{"formula": "YLuAl₂O₆", "sg": "P3̄m1", "case": "at 10 GPa", "xc": "DFT (PBEsol)", "V/N [Å³/atom]": 10.8}
{"formula": "ordered SrZr₀.₅Ti₀.₅O₃", "sg": "P4/mmm", "case": "at 15 GPa", "xc": "DFT (PBE)", "effective mass of electrons [m₀]": 0.57}
{"formula": "Zr2WMoS8", "sg": "Pm", "xc": "DFT-LDA", "remark": "doubtful: it includes the strain energy of another functional's geometry", "formation enthalpy [eV per atom]": -1.29}
{"formula": "V2Si", "sg": "P63/mmc", "xc": "DFT-LDA", "D(E) averaged from about 0.2 eV below to about 0.2 eV above E_F [states/eV per atom]": 1.135}
{"formula": "ZrNbCN", "sg": "Pmm2", "xc": "PET-OMat-S (machine-learned potential)", "formation enthalpy [eV per atom]": -0.67}
{"formula": "SrFeCO₂", "sg": "P4/mmm", "case": "-4.5% uniaxial strain along [001]", "xc": "WC", "D(E) averaged from about 0.2 eV below to about 0.2 eV above E_F [states/eV per atom]": 0.347, "spin polarisation in the vicinity of the Fermi level [%]": -8.90, "maximum local spin moment [μB]": 1.654}
{"formula": "Hf₂ZrSiSe₈", "sg": "Cm", "xc": "HSE06@PBE", "calculated bandgap [eV]": 1.17}
{"formula": "Cs2NaYCl6", "sg": "Fm-3m", "xc": "hybrid DFT (HSE06)", "calculated minimum direct energy gap [eV]": 6.602}
{"formula": "PbCdI₄", "sg": "R3̄m", "xc": "r2SCAN+rVV10", "calculated minimum direct energy gap [eV]": 2.682}
{"formula": "ordered SrW₀.₅Mo₀.₅O₃", "sg": "Fm3̄m", "xc": "DFT (PBEsol)", "calculated bandgap [eV]": 0.00}
{"formula": "FeTi₂S₄", "sg": "C2/m", "case": "+1% biaxial strain in the (001) plane", "xc": "DFT-LDA", "E(ε) − E(0) [meV/atom]": 2.510, "⟨σ_∥⟩ (tension positive) [GPa]": 2.792}
{"formula": "Ni₃Al", "sg": "Fm3̄m", "case": "on the lattice of Ni3Sn", "xc": "DFT (PBE)", "remark": "doubtful", "D(E) averaged from about 0.2 eV below to about 0.2 eV above E_F [states/eV per atom]": 0.927}
{"formula": "cubic perovskite BaRuO₃", "sg": "Pm3̄m", "xc": "SevenNet-0 (machine-learned potential)", "formation enthalpy [eV per atom]": -1.76}
{"formula": "HfWSi₂", "sg": "P4/mmm", "xc": "revTPSS", "remark": "doubtful: it includes the strain energy of another functional's geometry", "formation enthalpy [eV per atom]": -0.29}
{"formula": "Ti₈BiO₇", "sg": "Cmmm", "xc": "DFT (PBE)", "longest Ti–X distance (X = first-shell neighbor) [Å]": 2.091}
{"formula": "TiTaMo₄", "sg": "Amm2", "xc": "AM05", "D(E) averaged from about 0.2 eV below to about 0.2 eV above E_F [states/eV per atom]": 0.651}
{"formula": "Zn₄Bi₃Sb", "sg": "P6̄m2", "xc": "DFT (PBEsol)", "D(E) averaged from about 0.2 eV below to about 0.2 eV above E_F [states/eV per atom]": 0.364}
{"formula": "SnSSe", "case": "2D sheet", "xc": "DFT (PBE)", "remark": "doubtful", "IP [eV]": 6.00}
{"formula": "In₃P₂Sb", "sg": "F222", "xc": "DFT (PBE)", "cell length a [Å]": 6.179, "unit cell dimension b [Å]": 6.181, "cell parameter along the c axis [Å]": 18.58, "mass per unit volume [g/cm^3]": 4.945, "average nearest-neighbor distance ⟨d_NN⟩ [Å]": 2.648}
{"formula": "NbSiC2", "sg": "P63mc", "xc": "DFT (r2SCAN)", "electronic density of states at the Fermi level N(E_F) [states/eV per atom]": 0.380}
{"formula": "Li₃Cu₃PAs", "sg": "P3m1", "case": "+2% uniaxial strain along [1-100], other dimensions held", "xc": "PET-OMat-S (machine-learned potential)", "E(ε) − E(0) [meV/atom]": 1.591, "uniaxial tensile stress (negative in compression) [GPa]": 1.787}
{"formula": "LaYAl₂O₆", "sg": "I4̄2m", "case": "-3.6% uniaxial strain along [100]", "xc": "DFT (PBE)", "direction-averaged hole mass m_h (harmonic mean) [m₀]": 0.962}
{"formula": "PbHfO₃", "sg": "Pbam", "observed": "band gap 3.4 eV (perovskite, optical measurement)", "xc": "HSE06@PBE", "calculated bandgap [eV]": 3.75}
{"formula": "L11 CoPt", "sg": "R3̄m", "case": "-1.5% uniaxial strain along [0001]", "observed": "unstrained CoPt (CuAu type, P4/mmm): saturation moment per atom 1 μB (0 K, ordered state)", "xc": "DFT (PBEsol)", "magnetic moment [μB/atom]": 1.05}